DFT results

When a sheet of BiSeBr (bismuth selenobromide) (P3m1) (1L) is calculated with HSE06+D3, the computed Eg is 2.24 eV. Measurements on bulk BiSeBr (Pnma) find an optical gap of 1.54 eV (light polarised E perpendicular to c). When a neutral Se vacancy in a sheet of BSe (boron monoselenide) (in the boron-rich limit, using a cell of 36 atoms) is calculated with r²SCAN, the formation enthalpy is 3.82 eV. When Ag8Sn (I4/mmm) is calculated with r²SCAN (remark: doubtful: the k-mesh, or the interpolation on it, may be too coarse), the a-axis length is 8.891 angstrom and the c-axis lattice parameter is 4.088 angstrom. When In4GaAs3Sb2 (R3m) is calculated with MACE-MPA-0 (machine-learned potential), the wavenumber of the lowest-lying optical phonon at the Brillouin zone centre (negative if imaginary) is 26.64 cm^-1. When the (100) surface of Co3Cu4 (I4mm) (3.7 Å film) is calculated with r²SCAN, the mean nearest-neighbour distance is 2.342 angstrom, the extent of the slab's atomic coordinates along the surface normal is 3.437 angstrom and the shortest interatomic distance d_min is 2.055 angstrom. We ran PET-OMat-S (machine-learned potential) on Ir substituting for Pt in Ca2RhPt3 (R-3m) (1 in 12) and found that its substitutional energy is 0.73 eV. When the (11-20) face of Ba2Zn2O2SeTe (P3m1) (6.3 Å thick layer) is calculated with HISS+SOC, the IP is 4.95 eV. We ran r2SCAN+D4 on an O-on-P substitution (4-fold site) in LaCu4P3 (P4/mmm) (1/12 substitution) and found that its density of states N(E) averaged over approximately EF ± 0.4 eV is 0.337 states/eV per atom. We ran LAK on Rh substituting for Si (4-fold site) in γ-Si3N4 (Fd-3m) (4.17% Rh) and found that its computed maximum bandgap in the neighbourhood of the Fermi energy is 2.184 eV and its computed energy of the lowest unoccupied state relative to the highest occupied state is 0.000 eV. Measurements on undoped Si3N4 (Fd-3m) find a band gap of 5.05 eV. We ran SevenNet-l3i5 (machine-learned potential) on La2Y3SbO8I2 (I4mm) and found that its V/N is 19.5 Å3/atom. We ran r²SCAN on a W-on-Sn substitution (10-fold site) in Pt2Sn3 (P6_3/mmc) (doped with 16.7% tungsten) and found that its a-axis length is 4.336 angstrom, its c-axis lattice parameter is 12.86 angstrom, its ⟨dNN⟩ (dopant site, 10-fold coordination) is 2.954 angstrom and its volume change per atom is -3.077 %. We ran r²SCAN on a neutral Hf vacancy in Ti5Hf2C2N5 (C2/m) (42-atom cell) and found that its average outward displacement of the defect's nearest neighbors is 0.066 angstrom and its largest displacement of a host atom is 0.146 angstrom. We ran PBEsol on CaPd2Ga3 (P6/mmm) and found that its density of states N(E) averaged over approximately EF ± 0.4 eV is 0.432 states/eV per atom. We ran MACE-MPA-0 (machine-learned potential) on MnNi4Ge6 (I-42m) and found that its V/N is 15.4 Å3/atom. When a neutral C interstitial in HfTaPd6 (P6_3/mmc) (32-site supercell) is calculated with r²SCAN, the density of states N(E) averaged over approximately EF ± 0.4 eV is 0.329 states/eV per atom. We ran r²SCAN on MgHf2C (R-3m) and found that its V/N is 18.0 Å3/atom. When a neutral S vacancy in Li4SSe (P4/mmm) (48-atom cell, chemical potentials of the pure elements) is calculated with HSE06 (remark: doubtful: it includes the strain energy of another functional's geometry), the formation enthalpy is 4.95 eV. We ran optPBE-vdW on a neutral Ge vacancy (4-fold site) in Sr2Cu4AlGe3 (P-4m2) (30-atom cell, chemical potentials of the pure elements) (remark: doubtful: it includes the strain energy of another functional's geometry) and found that its formation enthalpy is 1.74 eV. We ran HISS on the (010) face of ScIn3S6 (P2_1/m) (5.7 Å thick layer) (remark: doubtful: it includes the strain energy of another functional's geometry) and found that its surface formation energy is 0.42 J/m^2. We ran r²SCAN on the (110) face of half-Heusler ThRhSb (11.7 Å thick layer) and found that its surface formation energy is 1.18 J/m^2. When a (010) film of TlF (thallium fluoride) (with a thickness of about 9 Å) is calculated with PBEsol, the a-axis length is 4.246 angstrom, the unit-cell edge length b is 4.965 angstrom, the mean nearest-neighbour distance is 2.447 angstrom and the thickness excluding van der Waals radii is 6.269 angstrom. When Sb substituting for Sn (8-fold site) in BaPtSn3 (I4mm) (1 in 15) is calculated with PET-MAD-S 1.6 (machine-learned potential), the substitutional energy is 0.02 eV. When a sheet of HfS2Cl2 (C2/m) (1 layer) is calculated with rev-vdW-DF2, the formation energy per atom is -1.51 eV atom⁻¹. When the (100) face of Fe5Ga (C2/m) (10.4 Å thick layer) is calculated with PBEsol, the magnetization M is 1.93 μB/atom. When the (110) face of Mg2Y3Au2AgIn (Amm2) (5.8 Å thick layer) is calculated with r²SCAN, the mean nearest-neighbour distance is 2.833 angstrom, the extent of the slab's atomic coordinates along the surface normal is 4.869 angstrom and the shortest interatomic distance d_min is 2.732 angstrom. We ran r²SCAN on the (001) surface of Rb2MgCl2Br2 (I4/mmm) (8.4 Å film) and found that its computed Eg is 5.33 eV. When a Bi-on-Ge substitution (site 1 of 4) in Ge4Si5C3 (P3m1) (1/12 substitution) is calculated with OFR2 (remark: doubtful: it includes the strain energy of another functional's geometry), the substitutional energy is 0.82 eV. We ran r2SCANh on MgZnGeSiAs4 (I-4) and found that its computed Eg is 1.84 eV. We ran PBEsol+DMFT on S substituting for O (next to 2 Fe) in Ba3ZrFe2O9 (P-3m1) (3.7% S) (remark: doubtful: the cells may differ in a second way, such as a distortion that only some of them made, so their differences needn't come from the stated change) and found that its maximum long-time d-shell magnetic moment in the paramagnetic phase is 4.207 Bohr magnetons and its max. instantaneous d moment is 4.299 Bohr magnetons. When a Pb-on-Y substitution (site 2 of 3) in B-type yttrium oxide (1/12 substitution) is calculated with r²SCAN, the total spin magnetic moment of the cell is 1 Bohr magnetons and the max. atomic spin moment ms is 0.180 Bohr magnetons. We ran HSE06 on O substituting for N in ScZrN2 (R-3m) (1 in 14) and found that its density of states N(E) averaged over approximately EF ± 0.4 eV is 0.197 states/eV per atom. When a neutral Pt vacancy (next to 4 Ag and 8 Pt) in Pt6AgSn (P4/mmm) (32-site supercell) is calculated with r²SCAN, the average outward displacement of the defect's nearest neighbors is -0.040 angstrom and the largest displacement of a host atom is 0.156 angstrom.